Computed values

| formula | symmetry | system | method | remark | computed direct gap E_g,dir [eV] | experiment |
|---|---|---|---|---|---|---|
| (100)-oriented tetragonal Ag1 Cu1 In2 Se4 surface | I-42m | film 8.9 angstroms in thickness | HSEsol | - | 1.051 | Ag1 Cu1 In2 Se4 (alloy, I-42d): band gap = 1.14 eV (film, optical absorption) |
| GaAlS3 | Pnma | (010) surface, 5.3 Å film | HISS | - | 3.786 | - |
| rutile TiO2 | P4_2/mnm | - | HSE06 | - | 3.380 | smallest direct gap = 3.2 eV (rutile) |
| (001)-oriented monoclinic Ba4 Cl4 Si1 surface | C2/m | film 9.7 angstroms in thickness | r2SCAN+D3(BJ)-ATM | - | 0.621 | - |
| RbKCdO2 | I4mm | (110) surface, 11.3 Å film | HSE06 | - | 3.020 | - |
| (110)-oriented cubic As1 Rh1 S1 surface | P2_13 | film 8.1 angstroms in thickness | HSEsol | - | 0.554 | - |
| (010)-oriented monoclinic Ag2 Cd1 Ge1 Se3 Te1 surface | Cm | film 12.6 angstroms in thickness | r2SCAN | - | 1.140 | - |
| (010)-oriented orthorhombic Cu2 S3 Sn1 surface | Fdd2 | film 5.7 angstroms in thickness | PBEsol | doubtful: the gap is so narrow that the bands may be crossed or inverted | 0.367 | - |
| (11-20)-oriented trigonal Bi2 Ca1 O6 surface | P-31m | film 8.3 angstroms in thickness | LDA | - | 0.799 | - |
| W4MoS7Se3 | Cm | sheet, 1 layer | HSEsol+SOC | - | 1.949 | - |
| monoclinic Ag1 Au1 Cl4 | C2/c | - | r2SCAN | - | 1.020 | - |
| (010)-oriented monoclinic Mg1 Se2 Te1 Zn2 surface | Cm | film 8.3 angstroms in thickness | HSE06 | - | 3.093 | - |